TiRhIrIn [F-43m] / PET-OMAD-S (machine-learned potential) (remark: doubtful: the cell is unstable against strain in DFT) / elastic tensor component C11: 139.2 GPa / elastic tensor component C12: 235.6 GPa / elastic tensor component C44: 86.53 GPa
ZrO2 [Pca21], +1% biaxial strain in the (010) plane / DFT-PBEsol / ΔE vs. the undeformed cell: 2.602 meV atom⁻¹ / average in-plane stress (tensile positive): 3.653 GPa
Pd2GaSi [P4/mmm] / MS2 (remark: doubtful: it includes the strain energy of another functional's geometry) / heat of formation: -0.43 eV per atom
BaTiRuAs2 [I-4m2] / mBEEF / near-Fermi-level density of states (DOS, window half-width ≈ 0.2 eV): 0.491 states/eV per atom
Al6P2AsSb3 [P3m1], -3% biaxial strain in the (11-20) plane / DFT (r2SCAN) / calculated band-gap energy: 0.22 eV
AgCd2GaS4 [I-42m] / DFT (r2SCAN) / lattice constant a: 5.828 Å / lattice parameter c: 11.04 Å / D_calc: 4.701 g/cc / average nearest-neighbor distance ⟨dNN⟩: 2.385 Å / mean separation ⟨d⟩ between sulfur and its 4 closest neighbors: 2.485 Å [expt.: AgCd2GaS4 (orthorhombic, Pmn21): density 4.726 g/cm³ (X-ray density)]
ordered Cu2ZnSi0.5Ge0.5S4 [Pm] / SevenNet-l3i5 (machine-learned potential) / cell volume per atom: 18.7 Å^3/atom
CaF2 [Fm-3m] / r2SCAN+D3(BJ) / calculated band-gap energy: 7.98 eV [expt.: band gap 12.0 eV]
MgMnO2 [P4/mmm] / PET-OMat-S (machine-learned potential) (remark: not the ground state) / G_VRH: 77.03 GPa / polycrystalline Young's modulus (Hill): 195.8 GPa / maximum zone-centre vibrational frequency of the computational cell: 539.6 cm-1 / Voigt-Reuss-Hill Poisson ratio ν_VRH: 0.271 / longitudinal wave velocity of the polycrystalline aggregate: 7.539 km s⁻¹ / polycrystalline transverse sound velocity: 4.224 km s⁻¹
ordered Ga1.5Al0.5PBi [R3m] / DFT-PBEsol / softest optical mode frequency at q = 0 (negative if unstable): 25.68 cm-1
Ag3AuTeSe [R3], biaxially strained by -0.8% in the (0001) plane / DFT (r2SCAN) / calculated band-gap energy: 0.54 eV
MoCo2 [Cmcm], at 15 gigapascals / MACE-MPA-0 (machine-learned potential) (remark: without LO-TO splitting) / highest-frequency Γ mode without LO–TO splitting: 262 cm-1